hcp Co (space group P63/mmc) by DFT (PBE) => density of states within about 0.2 eV of the Fermi energy 0.893 states/eV per atom, spin polarization near the Fermi level -65.70 %, max. atomic spin moment ms 1.591 μ_B; vs lab value: ordered moment = 1.71 μB (powder, for Co)
TiTaO4 (space group Cmmm), at p = 15 GPa by DFT-LDA => density of states within about 0.2 eV of the Fermi energy 0.554 states/eV per atom
InGaO2 (space group Cmmm) by DFT (PBE) => density of states within about 0.2 eV of the Fermi energy 0.054 states/eV per atom
L10 NiFe, +0.75% [001] uniaxial strain by DFT (PBE) => density of states within about 0.2 eV of the Fermi energy 0.637 states/eV per atom, ⟨vF⟩ 4.647 10⁵ m/s, spin polarization near the Fermi level -45.50 %, max. atomic spin moment ms 2.661 μ_B, strain energy Es 0.416 meV atom⁻¹, uniaxial stress σ (positive in tension) 1.484 GPa; vs lab value: unstrained Fe0.5Ni0.5 (alloy, Fm-3m): ordered moment = 2.54 μB (single crystal, for Fe, 300 K, disordered, neutron scattering)
SnSi2CGe2 (space group Imm2), +1.6% [010] uniaxial strain by DFT-LDA => density of states within about 0.2 eV of the Fermi energy 0.021 states/eV per atom, strain energy Es 2.455 meV atom⁻¹, uniaxial stress σ (positive in tension) 2.683 GPa
Ti4In2CN (space group P-3m1) by DFT (PBEsol) => density of states within about 0.2 eV of the Fermi energy 0.400 states/eV per atom
Sr2CdGeO5 (space group Pmm2) by r2SCAN meta-GGA => density of states within about 0.2 eV of the Fermi energy 0.134 states/eV per atom
CuGaOTe (space group P3m1), at p = 4.5 GPa by PBE+U => density of states within about 0.2 eV of the Fermi energy 0.421 states/eV per atom, ⟨vF⟩ 4.919 10⁵ m/s
SnZnTe2 (space group R-3m), at p = 1 GPa by PW91 => density of states within about 0.2 eV of the Fermi energy 0.320 states/eV per atom, ⟨vF⟩ 7.980 10⁵ m/s
PdAg2ZnAl4 (space group Amm2), under biaxial strain of +1.6% in the (010) plane by DFT (PBEsol) => density of states within about 0.2 eV of the Fermi energy 0.267 states/eV per atom, average of the two in-plane principal stresses (tension taken as positive) 2.396 GPa
TaWMoSi6 (space group Cm), applied [100]–[010] shear of +1.5% by DFT (PBEsol) => density of states within about 0.2 eV of the Fermi energy 0.253 states/eV per atom, strain energy Es 1.993 meV atom⁻¹, stress in shear 3.094 GPa
FeB-type TiSi (space group Pnma), -1% uniaxial strain along [100] by DFT (PBE) => density of states within about 0.2 eV of the Fermi energy 0.308 states/eV per atom, strain energy Es 0.714 meV atom⁻¹, uniaxial stress σ (positive in tension) -1.681 GPa
TaPtAl2 (space group I4/mmm) by WC => density of states within about 0.2 eV of the Fermi energy 0.588 states/eV per atom, ⟨vF⟩ 3.464 10⁵ m/s
L1₁-ordered PtCu, under biaxial strain of +1% in the (0001) plane by r2SCAN meta-GGA (remark: doubtful) => density of states within about 0.2 eV of the Fermi energy 0.404 states/eV per atom
Ru2Ir2Co (space group R3m), +4.5% [0001] uniaxial strain by BLYP => density of states within about 0.2 eV of the Fermi energy 1.162 states/eV per atom, spin polarization near the Fermi level -10.69 %, max. atomic spin moment ms 1.475 μ_B
Ni3Fe (space group Pmmn), +1% biaxial strain in the (001) plane by WC => density of states within about 0.2 eV of the Fermi energy 0.915 states/eV per atom, spin polarization near the Fermi level -64.49 %, max. atomic spin moment ms 2.888 μ_B; vs lab value: unstrained Ni3Fe (phase not stated): ordered moment = 2.91 μB (for Fe)